First-principles data

tetragonal PtS (+1% uniaxial strain along [100]) was studied in LDA, where its V/N equals 18.1 Å^3/atom. When unstrained PtS (P42/mmc) is measured, the volume is 18.36 Å³/atom (diffraction).
MgHgS2 (space group P3m1, No. 156) was studied in RPA@r2SCAN, where its formation enthalpy equals -1.00 eV atom⁻¹.
Within PET-OMAD-S+D3(BJ) (machine-learned potential), Zn7S6Se (space group R3m, No. 160) is found to have a stiffness matrix element C44 of 27.74 GPa, a Voigt-Reuss-Hill Poisson ratio ν_VRH of 0.320, a speed of sound (longitudinal, polycrystalline) of 5.196 km s⁻¹, an isotropic aggregate VS of 2.672 km s⁻¹ and a Debye temperature (elastic) of 333.4 K.
Within GGA-PBEsol, Ga6NP4As (space group P3m1, No. 156) is found to have a lowest zone-center optical phonon frequency (negative if imaginary) of 45.94 cm⁻¹.
Within HSE, Fr2KIBr2 (space group C2/m) (remark: doubtful: it includes the strain energy of another functional's geometry) is found to have a Fr2KI3–Fr2KBr3 mixing energy (P-3m1 endmembers as reference) of 5.809 meV atom⁻¹.
Ag2Zn (space group I4/mmm, No. 139) (+1.2% biaxial strain in the (100) plane) was studied in HSE12s (remark: without LO-TO splitting), where its highest optical phonon frequency at Γ equals 152 cm⁻¹.
Within r²SCAN, W2NiAl3 (space group R-3m, No. 166) (-3% uniaxial strain along [0001]) is found to have a lattice constant a of 5.026 Å, a c of 11.01 Å, a crystal density of 10.49 g cm⁻³, an average distance from each atom to its closest neighbor of 2.451 Å, a minimum first-shell coordination distance d_min of Ni of 2.340 Å and a maximum first-shell Ni–neighbour separation r_max of 2.340 Å.
CaMg6In2 (space group P4/mmm, No. 123) was studied in GGA-PBEsol, where its crystal density equals 3.112 g cm⁻³, its average distance from each atom to its closest neighbor equals 2.992 Å, its lattice constant a equals 4.530 Å, its c equals 10.81 Å and its Ca-site bond length averaged over the 16 nearest neighbours equals 3.695 Å.
InGa5N4As2 (space group P1) was studied in GGA-PBEsol, where its V/N equals 15.1 Å^3/atom.
CaAu2Ge2 (space group I4/mmm, No. 139) was studied in r2SCAN+SOC, where its V/N equals 20.3 Å^3/atom. Experimentally, it has a volume of 20.08 Å³/atom (diffraction).
Sr2SSe (space group R3m, No. 160) was studied in LDA, where its calculated minimum direct energy gap equals 2.699 eV.
Within PBEsol+SOC, TiMn2O6 (space group P-31m, No. 162) (remark: not the ground state; doubtful) is found to have an average electron effective mass of 2.63 m_e.
YScCu (space group P4/nmm) was studied in r²SCAN, where its formation enthalpy equals -0.18 eV atom⁻¹.
Ti2ZrMoC4 (space group Pmmm, No. 47) was studied in GGA-PBEsol, where its density of electronic states g(E) within roughly 0.2 eV on either side of the Fermi level equals 0.381 states/eV per atom, its Voigt–Reuss–Hill shear modulus equals 195.2 GPa, its E_Hill equals 475.3 GPa, its Voigt-Reuss-Hill Poisson ratio ν_VRH equals 0.218, its speed of sound (longitudinal, polycrystalline) equals 9.151 km s⁻¹ and its isotropic aggregate VS equals 5.497 km s⁻¹.
Within LDA, Ta3Ir5 (space group Amm2) is found to have a density of electronic states g(E) within roughly 0.2 eV on either side of the Fermi level of 0.564 states/eV per atom.
chalcopyrite-type ZnGeP2 (-1% biaxial strain in the (110) plane) was studied in r²SCAN, where its energy difference ΔE with respect to the unstrained lattice equals 2.365 meV atom⁻¹ and its avg. in-plane stress (+ = tension) equals -1.927 GPa.
Within N12-SX, PbHfO3 (space group R3m, No. 160) (-2.25% biaxial strain in the (0001) plane) is found to have a calculated minimum direct energy gap of 4.304 eV. In the lab, unstrained PbHfO3 (perovskite, Pbam) shows a band gap of 3.4 eV (optical measurement).
Within SevenNet-0 (machine-learned potential), KRbAl2S4 (space group Pm, No. 6) is found to have a V/N of 32.4 Å^3/atom.
Within HSE, KTlPdCl3Br (space group Pm, No. 6) is found to have a formation enthalpy of -1.22 eV atom⁻¹.
Within HSE, Ga3AlAs2Sb2 (space group Pmm2, No. 25) (+0.8% biaxial strain in the (100) plane) is found to have a lowest zone-center optical phonon frequency (negative if imaginary) of 55.60 cm⁻¹.
TiCoAgCu (space group F-43m, No. 216) was studied in MACE-MPA-0 (machine-learned potential), where its V/N equals 14.0 Å^3/atom.
Within LDA, Zr2CO (space group R-3m, No. 166) is found to have a V/N of 12.2 Å^3/atom.
Within PET-MAD-S 1.6 (machine-learned potential), In5AlSb4As2 (space group P3m1) is found to have a stiffness matrix element C44 of 18.54 GPa, a Voigt-Reuss-Hill Poisson ratio ν_VRH of 0.298, a HV (empirical estimate) of 3.379 GPa, a speed of sound (longitudinal, polycrystalline) of 3.798 km s⁻¹, an isotropic aggregate VS of 2.035 km s⁻¹ and a Debye temperature (elastic) of 213.8 K.
Hg3Ag (space group Cmmm, No. 65) was studied in GGA-PBEsol, where its lowest zone-center optical phonon frequency (negative if imaginary) equals 31.55 cm⁻¹.